{"formula": "HfMoSe3Te", "sg": "P3m1", "case": "strained +3.38% in shear between [11-20] and [0001]", "xc": "rev-vdW-DF2", "D(E) averaged from about 0.2 eV below to about 0.2 eV above EF [states/eV per atom]": 0.376, "total energy per atom referenced to zero strain [meV per atom]": 0.735, "shear stress [GPa]": 0.288}
{"formula": "Hg2Ca2AsSb", "sg": "P4mm", "xc": "r²SCAN", "D(E) averaged from about 0.2 eV below to about 0.2 eV above EF [states/eV per atom]": 0.120}
{"formula": "half-Heusler MgNiBi", "xc": "PBE", "unit cell dimension a [angstrom]": 6.275, "D_calc [g cm⁻³]": 7.847, "average nearest-neighbor distance [angstrom]": 2.717, "measured": "a = 6.162 Å (MgAgAs type)"}
{"formula": "RbFeSi3O8", "sg": "C2", "xc": "PBE+U", "formation energy from the elements [eV atom⁻¹]": -2.87}
{"formula": "SrAl2TiO6", "sg": "Imm2", "case": "ε_biax = -3% in the (010) plane", "xc": "PBE", "d_max from Sr to its first coordination shell [angstrom]": 2.446, "out-of-plane strain normal to (010) [%]": 3.657}
{"formula": "GaAlPSb", "sg": "Pmm2", "case": "ε_biax = -1% in the (010) plane", "xc": "PET-OMat-S+D3(BJ) (machine-learned potential)", "remark": "without LO-TO splitting", "highest phonon wavenumber at q = 0 (without LO–TO splitting) [cm^-1]": 409}
{"formula": "Sn4Ge2SeTe5", "sg": "P3m1", "case": "ε_biax = +3% in the (0001) plane", "xc": "SevenNet-0 (machine-learned potential)", "V/N [Å³ per atom]": 31.4}
{"formula": "TiCu", "sg": "P63/mmc", "xc": "r²SCAN", "D(E) averaged from about 0.2 eV below to about 0.2 eV above EF [states/eV per atom]": 0.956, "mean carrier speed at the Fermi energy [10⁵ m/s]": 2.242, "spin polarisation in the vicinity of the Fermi level [%]": -32.51, "maximum spin magnetic moment on a single atom [μ_B]": 0.742}
{"formula": "LaPt2Si", "sg": "R-3m", "case": "+2% uniaxial deformation along [11-20], cell otherwise fixed", "xc": "PET-MAD-S 1.6 (machine-learned potential)", "total energy per atom referenced to zero strain [meV per atom]": 5.332, "tension-positive uniaxial stress [GPa]": 4.128}
{"formula": "TiPtAl2", "sg": "Pmn21", "xc": "LDA", "D(E) averaged from about 0.2 eV below to about 0.2 eV above EF [states/eV per atom]": 0.674}
{"formula": "RuAs4", "sg": "P21/c", "xc": "PBE", "minimum optical phonon frequency ω_min at the Γ point (imaginary modes negative) [cm^-1]": 97.79}
{"formula": "HfSSe", "sg": "R3m", "xc": "PBE+D3(BJ)", "formation energy from the elements [eV atom⁻¹]": -1.33}
{"formula": "tungsten(IV) sulfide", "sg": "P63/mmc", "xc": "LDA", "computed min. direct gap [eV]": 1.836, "measured": "smallest direct gap = 1.98 eV (300 K, A exciton transition energy, exciton binding not added)"}
{"formula": "Mg5ZnO6", "sg": "Cmmm", "case": "+1% biaxial strain in the (001) plane", "xc": "PBEsol", "d_max from Zn to its first coordination shell [angstrom]": 2.163, "out-of-plane strain normal to (001) [%]": -0.685}
{"formula": "ordered Ge0.5Si0.5O2", "sg": "Cmmm", "case": "cell parameters taken from SnSiO4", "xc": "PBE", "remark": "without LO-TO splitting", "highest phonon wavenumber at q = 0 (without LO–TO splitting) [cm^-1]": 692}
{"formula": "HfZrBi2Br2", "case": "atomically thin sheet", "xc": "HSE06", "remark": "doubtful: this k-mesh is coarse for a metal", "work function φ [eV]": 4.42}
{"formula": "ordered MoSe1.5Te0.5", "sg": "P-3m1", "xc": "PBE+D3(BJ)", "bulk modulus K [GPa]": 54}
{"formula": "Pb2BiTaO6", "sg": "Fm-3m", "xc": "LDA", "conduction-band effective mass [mₑ]": 0.32}
{"formula": "Co2AlGa", "sg": "Fm-3m", "xc": "PET-OMat-S (machine-learned potential)", "bulk modulus K [GPa]": 173}
{"formula": "Na5LiSe6", "sg": "P-62m", "case": "-1.6% uniaxial deformation along [001]", "xc": "PBEsol", "V/N [Å³ per atom]": 24.2}
{"formula": "Hf2WMo3N6", "sg": "P3m1", "xc": "r²SCAN", "V/N [Å³ per atom]": 10.6}
{"formula": "W2MoSi6", "sg": "C222", "case": "-0.75% uniaxial strain along [100]", "xc": "PBEsol", "unit cell dimension a [angstrom]": 4.545, "cell length b [angstrom]": 7.947, "length of lattice vector c [angstrom]": 6.612, "D_calc [g cm⁻³]": 8.791, "average nearest-neighbor distance [angstrom]": 2.558, "shortest Mo–neighbor distance in the first coordination shell [angstrom]": 2.565}
{"formula": "In5NAs4", "sg": "R3m", "xc": "MACE-MPA-0 (machine-learned potential)", "modulus of rigidity (Hill average) [GPa]": 19.63, "Young's modulus E in the Hill approximation [GPa]": 53.04, "C11 [GPa]": 87.81, "C12 [GPa]": 47.93, "C13 [GPa]": 38.51, "C33 [GPa]": 108.2}
{"formula": "Mn2SO4", "sg": "Pnma", "xc": "PBE+U", "maximum spin magnetic moment on a single atom [μ_B]": 4.620}
{"formula": "GaAlAsSb", "sg": "P3m1", "case": "ε_biax = +1.6% in the (0001) plane", "xc": "PBE", "out-of-plane strain normal to (0001) [%]": -0.614}
{"formula": "Cd2ZnF6", "sg": "Immm", "xc": "GLLB-SC", "conduction-band effective mass [mₑ]": 0.47}
{"formula": "trigonal Te", "sg": "P3121", "xc": "PBE", "computed energy gap [eV]": 0.17, "measured": "band gap = 0.33 eV"}
{"formula": "α-sodium vanadium trioxide", "case": "ε_biax = +1% in the (100) plane", "xc": "HSE06", "computed min. direct gap [eV]": 4.845, "measured": "unstrained NaVO3 (C2/c): band gap = 3.1 eV (powder, 295 K, diffuse reflectance)"}
{"formula": "ordered Ta0.25Nb0.75P", "sg": "C2", "case": "-1% uniaxial deformation along [100]", "xc": "PBEsol", "V/N [Å³ per atom]": 15.4}
{"formula": "Zn4S3Se", "sg": "Pm", "case": "-0.75% uniaxial strain along [001]", "xc": "LDA", "conduction-band effective mass [mₑ]": 0.16}
{"formula": "InBiS2", "sg": "P-6m2", "case": "external pressure of 6 GPa", "xc": "AM05", "V/N [Å³ per atom]": 24.0}
{"formula": "Sb2Se2Te", "case": "atomically thin sheet, +2.25% in-plane uniaxial strain perpendicular to the shortest lattice vector, other dimensions fixed", "xc": "PBE", "mh* (harmonic average over directions) [mₑ]": 0.772, "total energy per atom referenced to zero strain [meV per atom]": 2.750, "uniaxial stress (tension positive) [N/m]": 1.337}